Calculated properties

Re<sub>2</sub>SSe<sub>3</sub> (Cm, no. 8) / rev-vdW-DF2 / ΔH<sub>f</sub>: -0.3 eV/atom
CuCsH<sub>2</sub>O<sub>2</sub> (C2, no. 5) / MACE-MPA-0+D3(BJ) (machine-learned potential) / ΔH<sub>f</sub>: -1.1 eV/atom
hexagonal Ge<sub>2</sub>Sb<sub>2</sub>Te<sub>5</sub> (P-3m1, no. 164) / r²SCAN+rVV10 (remark: doubtful: it includes the strain energy of another functional's geometry) / ΔH<sub>f</sub>: -0.1 eV/atom [measured: formation enthalpy -96.16 kJ/mol (layered tetradymite-like, 298 K, silver-saturated, extrapolated from 455-505 K, EMF of galvanic cells)]
Ti<sub>2</sub>GaCuS<sub>6</sub> (P4/mmm, no. 123) / DFT-LDA (remark: doubtful: it includes the strain energy of another functional's geometry) / ΔH<sub>f</sub>: -0.5 eV/atom
Bi<sub>12</sub>Os<sub>4</sub>La (Im-3, no. 204) / LAK (remark: doubtful: it includes the strain energy of another functional's geometry) / ΔH<sub>f</sub>: 0.2 eV/atom
VHfN<sub>2</sub> (P4/mmm, no. 123), spins ferromagnetic / r²SCAN+rVV10 (remark: doubtful: it includes the strain energy of another functional's geometry) / ΔH<sub>f</sub>: -1.7 eV/atom
cubic TiPbO<sub>3</sub>, started as Pm-3m / GGA-PBEsol / ΔH<sub>f</sub>: -2.4 eV/atom [measured: TiPbO3 (P4mm): formation enthalpy -1191 kJ/mol (single crystal, 298 K, Knudsen effusion mass spectrometry with DSC heat capacities)]
AsSbSeTe<sub>2</sub> (R3m, no. 160) / DFT-LDA / ΔH<sub>f</sub>: -0.1 eV/atom